Calculated properties

Formula	Symmetry	System	observed	Method	Remark	Result
Al5Sb3Te3	Pmm2	+1.5% biaxial strain in the (001) plane	-	r²SCAN	-	computed minimum vertical band gap 1.194 eV
BaCaCdP2	Cmc21	on the lattice of BaCaZnP2	-	SG4	-	harmonic average of the effective mass of holes over crystal directions 0.315 m_0
Ag3AsSe3	R3c, No. 161	-	volume = 23.06 Å³/atom (diffraction)	r²SCAN	-	volume 23.9 A^3/atom
Ti-W-Al compound TiW2Al6	C222, No. 21	at 6 GPa	-	r²SCAN	-	volume 15.0 A^3/atom
NbSi	P63/mmc	-	-	optB88-vdW	-	D(E) averaged from about 0.4 eV below to about 0.4 eV above E_F 0.624 states/eV per atom
tin germanide Sn3Ge5	P-43m, No. 215	-	-	PBEsol	-	formation energy from the elements 0.04 eV atom⁻¹
Co2PtNi2Al5	P4/mmm	-	-	r²SCAN	-	crystal density 7.781 g cm⁻³; average nearest-neighbor distance 2.485 angstrom
La2SiO5 (lanthanum oxyorthosilicate)	C2/c, No. 15	+3% biaxial strain in the (001) plane	-	r²SCAN	-	computed minimum vertical band gap 4.472 eV
Cd2Hg2STe3	R3m, No. 160	-	-	Stillinger-Weber (force field)	without LO-TO splitting	highest phonon wavenumber at q = 0 (without LO–TO splitting) 314 cm-1
C10H24Cu2N4O8	P-1	at 1 GPa	-	HISS	not the ground state	total magnetic moment per atom 0.04 μB per atom
HfTi2Cr2N5	R3m	+2.4% biaxial strain in the (0001) plane	-	PBEsol	-	volume 9.7 A^3/atom
hafnium vanadium tungsten nitride HfVW2N2	Amm2, No. 38	-	-	PBEsol	-	crystal density 13.95 g cm⁻³; average nearest-neighbor distance 2.008 angstrom; lattice constant a 2.969 angstrom; cell length b 7.062 angstrom; c-axis lattice parameter 7.099 angstrom; average distance from the W site to its 3 nearest neighbors 2.092 angstrom